Crystal  Symmetry  Functional  Result  observed
Rh<sub>5</sub>CdGa<sub>4</sub>  No. 123  r2SCAN  magnetic moment 0.0 Bohr magnetons per atom  -
BaTiO3  Amm2  r2SCAN+rVV10  atomic volume 13 Å^3/atom  volume 12.87 Å³/atom (diffraction)
Ba<sub>6</sub>ScCr(BO<sub>3</sub>)<sub>6</sub>  No. 148  HSE06  calculated direct gap E<sub>g</sub>^dir 5.41 eV; density 4.92 g/cm3; signed distance to the hull of all other phases (positive above) -9 meV/atom  -
Hg<sub>7</sub>Cd<sub>24</sub>WTe<sub>32</sub>  No. 16  r2SCAN+rVV10  ΔH<sub>f</sub> -0.4 eV per atom  -